First-principles data

r2SCAN+rVV10 run on benzene adsorbed on bare Rh(111), undissociated, 1.01 molecules/nm² finished: Q_Bader(adsorbate), net = -0.16 e, adsorption-induced work function change = -1.04 eV
DFT (r2SCAN) run on La-doped wurtzite AlN with La on 33.3% of cation sites, (0001) epitaxial film, +2% biaxial strain, alloy modeled by one Al₃₂La₁₆N₄₈ SQS (remark: not checked against measurements) finished: cell length a = 3.454 angstrom, c = 5.320 angstrom
r2SCAN on r2SCAN+rVV10 geometries run on bare W(110), reacted SF6 (split into FS (on W) and 5 × F (on W)), coverage 0.88 per nm² (remark: other products may be lower) finished: work function (WF) of the surface with the adsorbed species = 5.67 eV
RPBE//rev-vdW-DF2 run on reaction hfac* → CF3CCHC(CF3)O* + O* on Al-terminated θ-CuAl2(001), hfac: hexafluoroacetylacetonate (remark: the surface itself rearranges) finished: reaction barrier measured from the adsorbed reactant = 0.21 eV
DFT (r2SCAN) run on rutile stannic oxide, Ag(Sn) finished: shortest Ag–O bond length, q = -1 = 2.11 angstrom, displacement of Ag from the lattice site in charge state -1 = 0.00 angstrom
PBE0-D3(BJ) on r2SCAN+rVV10 geometries run on Si₄₀C₄₄H₆₀ model of a-SiC:H at 42 at% H, one triplet O2 molecule, most favorable site in one cell, center to nearest glass atom 2.45 Å before insertion, shortest contact after insertion 2.41 Å for O–H (remark: not checked against measurements; the glass is a bond-switching model; the search can miss sites where the gas takes an electron or reacts) finished: ΔE_sol (free gas → dissolved state, negative if exothermic) = -0.16 eV
ωB97M-V//ωB97X-D3(BJ) run on the gas-phase dissociation Te(NMe2)(OH)⁺ → Te(NMe2)⁺ + OH (remark: not checked against measurements; spin-contaminated) finished: 0 K dissociation energy = 2.68 eV
PBEsol on rescaled r2SCAN geometries run on molybdenum phosphide in P-6m2 (remark: not checked against measurements) finished: area-normalized bulk ballistic conductance G_bal/A along [10-10] at 300 K = 0.620 ×10¹⁵ S/m²
DFT (LDA) run on monoclinic (P21/c) HfO2 with La on 3.12% of the cation sites and Ta on 3.12% of the cation sites, stress-free, one quasi-random Hf30LaTaO64 cell (remark: not checked against measurements) finished: direction-averaged optical permittivity = 5.03
HISS run on interstitial carbon near the interfaces of SiO₂ on the polar basal faces of 4H-SiC, 0.5 Å into the 4H-SiC from interface 1, the Si face, (0001), of 4H-SiC against SiO2, bonded to 2 C + 1 Si at charge +2, bonded to 1 C + 3 Si at charge -2, Fermi level at the VBM of 4H-SiC, against graphite (remark: one site in one model; not checked against measurements) finished: defect formation energy in charge state +2 = 2.67 eV, defect formation energy in charge state +1 = 3.60 eV, defect formation energy in charge state 0 = 5.08 eV
r2SCAN+rVV10//rev-vdW-DF2 run on CH₃C(CH₂)CH₃* → CH₃C(CH)CH₃* + H* on the Mo/N-terminated β-Mo₂N(001) surface (remark: not checked against measurements) finished: reaction energy for separately adsorbed reactants and products = 0.04 eV
rev-vdW-DF2 run on untwisted double-layer MoSe₂ with staggered AbA BcB stacking order, ε_biaxial = +2%, registry given bottom first, anions in caps (remark: not checked against measurements) finished: ΔV (top vacuum − bottom vacuum) = -62.5 mV, rigid-layer shear mode frequency = 18.4 cm⁻¹, interlayer breathing mode of rigid layers = 30.3 cm⁻¹, energy splitting of the two highest occupied bands at K = 68 meV, ⟨φ⟩_top − ⟨φ⟩_bottom (layer averages of the electrostatic potential at the atoms) = -60.1 mV
harmonic transition-state theory on rev-vdW-DF2 run on the reaction N2H4* → 2 NH2* on Ir(111) precovered with 7.8 NH per nm², 1.03 nm² cell (remark: this method missed its lab check on clean surfaces' barriers; the barrier may be too high, as the path starts above the reactants' lowest state; the layer rearranges into a higher form than its reference, and a lower one may exist; any barrier to entering the layer is left out) finished: log10 of the reactive sticking coefficient at 300 °C, neglecting site blocking by the layer = -2.6
PBE0-D3(BJ)//ωB97X-D3(BJ) run on gas-phase abstraction reaction of AlH(CH₃)₂ with CH₃ to give AlH(CH₂)(CH₃) and CH₄ (remark: the same calculation in ωB97M-V missed its lab check on activation energies) finished: activation enthalpy at 298 K relative to the separated reactants on the doublet surface = 30.1 kJ mol⁻¹
r2SCAN on r2SCAN+rVV10 geometries run on free-standing (101)-cut membrane of rutile-structured TiO₂ (P42/mnm) comprising 3 cationic layers, without adsorbed species (remark: not checked against measurements; these methods wrongly put other TiO2 phases below rutile) finished: ΔE vs. bulk rutile (P42/mnm) = 719.1 meV per cation
DFT (r2SCAN) run on interstitial O₂ in amorphous InGaZnO_x (In:Ga:Zn = 10:1:1), charge -1, as a superoxide ion, with O bonded to In at 2.24 Å, In at 2.33 Å, and O bonded to In at 2.41 Å (remark: a learned potential made the glass) finished: oxygen–oxygen bond length = 1.331 angstrom, highest harmonic LVM wavenumber of the defect in a rigid host = 1135 cm⁻¹, average partial charge of that oxygen from Bader analysis = -0.42 e
RPBE on r2SCAN geometries run on Al3Sc in Pm-3m finished: ΔEf = -0.44 eV/atom; vs measured: formation enthalpy -0.451 eV/atom (L12 ordered cubic, 300 K)
ωB97M-V with measured sublimation enthalpies run on reaction Ru(cod)(CO)3(g) + 2 CH3OH(g) → Ru(s) + 4 C2H4(g) + 2 HCHO(g) + 3 CO(g), cod: 1,5-cyclooctadiene (remark: this method missed its lab check) finished: heat of reaction at 298 K (ΔH) = 4.14 eV
DFT (r2SCAN) run on MgO in Fm-3m, (311) surface, 16.4 Å slab, relaxed in the 1×1 cell, cut between atomic planes 0.63 Å apart, with O outermost on one side and Mg on the other, on the side cut with O outermost, for the Mg atom 0.52 Å below the outermost atom (remark: may depend on the slab's thickness) finished: z − z_bulk (z along the outward surface normal) = -0.01 angstrom, lateral atomic relaxation from the bulk-truncated position = 0.15 angstrom, Bader charge = 1.67 e, shortest magnesium-oxygen distance = 1.943 angstrom, local magnetic moment = 0.00 μB
DFT (r2SCAN) run on gallium(III) nitride, Va(N)-Va(Ga) associate, total spin moment of 1 μB in the -1 charge state and 0 μB in the -2 charge state (remark: such barriers missed their lab check, and real ones can be far lower) finished: classical electron capture barrier at charge -1 from the configuration coordinate diagram = 0.11 eV, Marcus barrier for electron capture in charge state -1 = 0.22 eV, Marcus activation energy for hole capture by the defect in charge state -2 = 0.50 eV
r2SCAN-D4//ωB97X-D3(BJ) run on the gas-phase dissociation RhCp(C2Me2) → Rh(C2Me2) + Cp, C2Me2: 2-butyne (remark: not checked against measurements) finished: bond dissociation energy at 0 K = 3.82 eV
harmonic transition-state theory on RPBE//rev-vdW-DF2 run on surface reaction MoOF_ads → MoF_ads + O_ads on single-crystal Mo(111) finished: log₁₀ of the forward rate constant kf (s⁻¹) at 200 °C = 5.2, log₁₀ of the forward rate constant kf (s⁻¹) at 300 °C = 6.6, log₁₀ of the forward rate constant kf (s⁻¹) at 400 °C = 7.5, lg(k_rev/s⁻¹) at 300 °C, site-normalised, unit coverages = 8.5
r2SCAN ΔSCF on r2SCAN+rVV10 geometries run on α-cristobalite SiO2(101) with 2.4 OSiMe3 and 2.4 OH per nm², C atom (in a molecule with no bond to the surface; bonded to 2 O and C) of intact adsorbed acetic acid, coverage 0.61 per nm² (remark: its lab check passed, but had no case like this; one of several forms of this termination; at best metastable, as a reacted form is lower; less sure, as electrons probably drifted into a level that the hole pulls down) finished: binding energy Eb of the carbon 1s level with respect to the vacuum level of the surface without adsorbates (calibrated to one measured line) = 294.22 eV
hybrid DFT (HSE06) run on InGaZnO4 in P2/m, Li on Zn's site, Ga and Zn ordered in rows, charge 0, spin 1/2, about C1 symmetry, nucleus: Ga with 5 O at 1.87 to 2.12 Å, 1.91 Å from the atom with the most spin finished: spin-up minus spin-down electron count in the atom's Voronoi cell = -0.011 electrons, s contribution to the site's PAW-sphere spin magnetisation = -0.005 electrons, p contribution to the site's PAW-sphere spin magnetisation = -0.010 electrons